Simulation summary

Compound, Space group, System, Method, Remark, Result, measured
AgPO3, C2/m, -, HSE06, -, volume 11.1 Å3/atom, AgPO3 (P21/c): volume = 13.11 Å³/atom (diffraction)
Cd2SCl2, P-3m1, -, vdW-DF3-opt2, -, volume 22.9 Å3/atom, -
MnPd5, Cmmm, -, HSE03, -, volume 15.1 Å3/atom, -
Ba2IrZnN, P4/mmm, -1% uniaxial strain along [110], r2SCAN+SOC, -, "electronic DOS in a window of about ±0.2 eV centered on the Fermi energy 0.430 states/eV per atom; energy relative to the unstrained structure 0.334 meV per atom; σ (uniaxial, tension positive) -0.416 GPa", -
Sr2CaInC, P4/mmm, -, HSE12s, -, electronic DOS in a window of about ±0.2 eV centered on the Fermi energy 1.240 states/eV per atom; Voigt–Reuss–Hill shear modulus 15.07 GPa; Young's modulus (Voigt–Reuss–Hill average) 39.25 GPa; elastic tensor component C11 59.00 GPa; elastic tensor component C12 15.75 GPa; elastic tensor component C13 18.81 GPa, -
Mg2PbSnS4, Pmm2, -, LDA, -, enthalpy of formation -1.01 eV atom⁻¹, -
LaSbO4, C2/c, -, PET-OMat-S+D3(BJ) (machine-learned potential), doubtful, Voigt–Reuss–Hill shear modulus 35.15 GPa; Young's modulus (Voigt–Reuss–Hill average) 95.72 GPa; Poisson's ratio (Voigt–Reuss–Hill average) 0.362; longitudinal sound velocity vl (polycrystalline) 5.089 km s⁻¹; S-wave velocity of the polycrystalline material 2.369 km s⁻¹; θD from the mean sound velocity 326.9 K, -
Ag2AuZn3, R-3m, -, LDA, -, volume 15.0 Å3/atom, -
In6NbSbTe4, C2/m, -, PBEsol, -, theoretical E_gap 0.00 eV, -
Mg2PbZnSe4, I-42m, on the lattice of Mg2HgZnSe4, HISS+SOC, -, theoretical direct band gap 2.424 eV, -
HgZnSSe, R3m, "-1.5% biaxial strain in the (0001) plane, other dimensions held", PBEsol, -, minimum optical phonon frequency ω_min at the Γ point (imaginary modes negative) 18.78 cm⁻¹, -
6H-SiC, P63mc, +0.8% biaxial strain in the (0001) plane, PBEsol, -, energy relative to the unstrained structure 2.381 meV per atom; average in-plane stress (σxx + σyy)/2 (tensile > 0) 4.614 GPa, -
TaW2Mo2C5, P3m1, -, LDA, -, electronic DOS in a window of about ±0.2 eV centered on the Fermi energy 0.285 states/eV per atom, -
BiNbO4, Cmc21, -, r2SCAN, doubtful, effective mass of electrons 1.02 m0, -
Na2PtI6, R-3, -, r2SCAN+D3(BJ), -, volume 34.9 Å3/atom, -
MgSeS, Cm, -, RPA@r2SCAN, -, energy relative to the composition-weighted average of MgSe2 and MgS2 in their R-3m forms 10.64 meV per atom, -
β-cristobalite SiO2, I-42d, +2% uniaxial strain along [110], r2SCAN, -, volume 15.3 Å3/atom, unstrained SiO2 (P3121): volume = 12.58 Å³/atom (diffraction)
MnSiO3, R-3, "+1.6% biaxial strain in the (0001) plane, other dimensions held", HSE06, without LO-TO splitting, ω_max(Γ) 779 cm⁻¹, -
Ag3InSb2, I4/mmm, -, rev-vdW-DF2, -, enthalpy of formation 0.13 eV atom⁻¹, -
CaNi2AgZn2, P-3m1, -, HSE06, -, elastic tensor component C33 66.11 GPa; elastic tensor component C44 26.73 GPa; Poisson's ratio (Voigt–Reuss–Hill average) 0.326; longitudinal sound velocity vl (polycrystalline) 4.005 km s⁻¹; S-wave velocity of the polycrystalline material 2.035 km s⁻¹; θD from the mean sound velocity 264.1 K, -
CN, Pnnm, "+1% uniaxial strain along [010], other dimensions held", B3LYP, -, minimum optical phonon frequency ω_min at the Γ point (imaginary modes negative) 288.2 cm⁻¹, -
CsLi2BiBr6, R-3, +1% biaxial strain in the (10-10) plane, r2SCAN+D4, -, energy relative to the unstrained structure 0.583 meV per atom; average in-plane stress (σxx + σyy)/2 (tensile > 0) 0.250 GPa, -
GeSi8C, R3m, "+1.5% biaxial strain in the (10-10) plane, other dimensions held", HSE12s, -, energy relative to the unstrained structure 6.628 meV per atom; average in-plane stress (σxx + σyy)/2 (tensile > 0) 3.769 GPa, -
TiIn3, I4/mmm, -, PBEsol, -, volume 20.5 Å3/atom, -